Computed values

When Ce₃La₂CaSr₂O₁₂ in Amm2, No. 38 is calculated with r²SCAN, the volume is 15.6 Å^3/atom.
We ran r2SCAN+U on RbCrVO3F3 in P21/m and found that its volume is 13.9 Å^3/atom.
We ran r²SCAN on AlScF₆ in R-3, No. 148 and found that its volume is 13.0 Å^3/atom.
We ran rev-vdW-DF2 on Hf₂MgN₂S₂ in R-3m, No. 166 and found that its volume is 15.1 Å^3/atom.
When TiO2-II in Pbcn is calculated with r2SCAN+rVV10, the volume is 10.2 Å^3/atom. Experimentally, TiO2 (P42/mnm) has a volume of 10.41 Å³/atom (diffraction).
When PbCs₂Ge in I-4c2, No. 120 is calculated with r²SCAN, the volume is 44.3 Å^3/atom.
When Ir₂WB₆ in Cmcm, No. 63 is calculated with r²SCAN, the volume is 9.2 Å^3/atom.
When Mg₂Li₂NaKSi₂S₈ in Pca2₁, No. 29 is calculated with r2SCAN+rVV10, the volume is 21.4 Å^3/atom.
We ran HSE06+D3 on AlHTe in Pbca, No. 61 and found that its volume is 21.5 Å^3/atom.
We ran r2SCAN+rVV10 on Ga₁₅P₅Se₁₁ in Cm, No. 8 and found that its volume is 23.0 Å^3/atom.
We ran r²SCAN on Lu3O4F in C2/m and found that its volume is 12.7 Å^3/atom.
We ran r²SCAN on Fe₁₅V₄Ti₄Si₉ in F-43m, No. 216 and found that its volume is 11.5 Å^3/atom.
When Cu₂Si₂As₃P in C2, No. 5 is calculated with r²SCAN, the volume is 19.6 Å^3/atom.
We ran r2SCAN+D4 on Mo₆P₅Te₂ in R3m, No. 160 and found that its volume is 16.7 Å^3/atom.
When ZrHfBa₂O₆ in Fm-3m, No. 225 is calculated with GGA-PBEsol, the volume is 14.5 Å^3/atom.
We ran r²SCAN on YFe3RhAs12 in P21/m and found that its volume is 17.0 Å^3/atom.
We ran r2SCAN+U on Na₆Fe₃P₄O₁₆ in I-43d, No. 220 and found that its volume is 13.6 Å^3/atom.
We ran r2SCAN+rVV10 on PrK₂SbS₄ in Cm, No. 8 and found that its volume is 27.1 Å^3/atom.
We ran r²SCAN on Nb₄Zr₂Hf₂AgBa₄Rb₃O₂₄ in Cmm2, No. 35 and found that its volume is 13.9 Å^3/atom.
We ran r²SCAN on W₆O₁₅N in P2/m, No. 10 and found that its volume is 13.4 Å^3/atom.
We ran GGA-PBEsol on tantalum diboride (TaB₂) in R-3m, No. 166 and found that its volume is 9.4 Å^3/atom. Experimentally, TaB2 (P6/mmm) has a volume of 8.90 Å³/atom (diffraction).
When NdLiO₂ in P2₁/c, No. 14 is calculated with r²SCAN, the volume is 12.4 Å^3/atom.
When Pd5GaI2 in I4/mmm is calculated with r²SCAN, the volume is 21.3 Å^3/atom.
We ran HSEsol on GeTeO₅ in C2/c, No. 15 and found that its volume is 12.9 Å^3/atom.